crystal; symmetry; case; theory; remark; result; measured
monoclinic zinc tungstate; -; -; LDA; of the electrons alone, at long wavelengths; "n 2.35; birefringence δ 0.162"; refractive index 2.2
Ba3V2O8; R-3m; -; HSE06; -; top Γ-point phonon frequency ν_max with the long-range dipole-dipole (LO-TO) correction 961 1/cm; -
CaTi2O4-type magnesium chromite; -; -; RPBE; -; "cell parameter a 2.889 Å; lattice parameter b 9.638 Å; lattice constant c 9.846 Å"; a = 2.851, b = 9.489, c = 9.679 Å (powder, X-ray diffraction, on the paper's own axes)
iridarsenite (iridium diarsenide); P21/c, no. 14; at the r2SCAN geometry; CAM-B3LYP; -; computed energy gap 3.65 eV; optical gap 1.0 eV (300 K, direct, approximate)
strontium hexaferrite (SrFe12O19); -; -; RPBE; the highest of several in any direction; LO phonon frequency at Γ 575 1/cm; -
KIn(TeO3)2; Pnma, no. 62; -; LAK; -; "cell parameter a 13.568 Å; lattice parameter b 5.877 Å; lattice constant c 8.406 Å"; a = 13.304, b = 5.834, c = 8.251 Å (298 K, diffraction, on the paper's own axes)
cesium silver indium chloride double perovskite; Fm-3m, no. 225; -; AM05; -; V/N 29.0 Å³ per atom; volume 28.68 Å³/atom (213 K, diffraction)
silver orthoperiodate; R-3c, no. 167; -; MS2; -; computed E_g (direct) 0.25 eV; band gap 1.4 eV (optical)